Calculated properties

compound  symmetry  system  experiment  method  cell volume per atom [Å3/atom]
Zr3Si3N8  C2, no. 5  P = 8 GPa  -  PET-OMAD-S+D3(BJ) (machine-learned potential)  11.0
2H-SiGe  -  -  -  PET-OMat-S (machine-learned potential)  22.0
WMo3O12  Pm, no. 6  (001) in-plane biaxial strain of +1.2%  -  r2SCAN+rVV10  12.4
TiMoSe2Te2  P3m1, no. 156  -  -  PBE+D3(BJ)  22.7
NbWS2Te2  P-6m2  -1.2% biaxial strain in the (0001) plane  -  rev-vdW-DF2  21.5
InGaAsSb  Pmm2, no. 25  -  -  PET-OMAD-S (machine-learned potential)  28.4
TaNbO5  P2/m, no. 10  -  -  MACE-MPA-0 (machine-learned potential)  12.9
cubic PbHfO3  Pm-3m  -  PbHfO3 (Pbam): volume 14.10 Å³/atom (100 K, diffraction)  PBEsol  13.9
PbAl2TiO6  R32, no. 155  P = 6 GPa  -  LDA  9.6
RuCo2PtSi8  P4/mmm, no. 123  -  -  RPBE  14.6
Ag2I3  R-3c, no. 167  P = 4.5 GPa  -  PBEsol  27.3
BiSbSeTe2  R3m  +1.2% biaxial strain in the (0001) plane  -  PBE+D3(BJ)  31.0
Si5GeN8  Pm, no. 6  (100) in-plane biaxial strain of -0.8%  -  PBEsol  10.7
Hf2NbN3  I4/mmm, no. 139  +2.4% axial strain in the [001] direction  -  MACE-MPA-0 (machine-learned potential)  11.7
RbSnF3  Pm-3m, no. 221  -  RbSnF3 (P21/c): volume 20.64 Å³/atom (296 K, diffraction)  PBEsol  20.4
Ga2Al2Sb3P  P3m1, no. 156  (0001) in-plane biaxial strain of +3%  -  PET-OMat-S (machine-learned potential)  28.9
W2MoReS8  P3m1  -  -  rVV10  18.5
ZrTi3Si4  Pm, no. 6  (100) in-plane biaxial strain of +2.4%  -  PBE  16.2
Cs4PtNiH4  P4/mmm, no. 123  -  -  MACE-MPA-0 (machine-learned potential)  27.5
Cs2LiGaBr6  P4/mmm  -  -  PBE  33.8
vacancy-ordered double perovskite Cs2TeCl6  Fm-3m  -0.5% uniaxial strain along [110]  unstrained Cs2TeCl6 (Fm-3m): volume 31.69 Å³/atom (diffraction)  PBEsol  31.5
Tb4Fe3B6  C2/m  -  -  PBE  13.8
TiCoIrAl  Pmmm, no. 47  -  -  revPBE  13.8
CuInSn2P4  I-4, no. 82  +2.4% axial strain in the [001] direction  -  PBE  24.6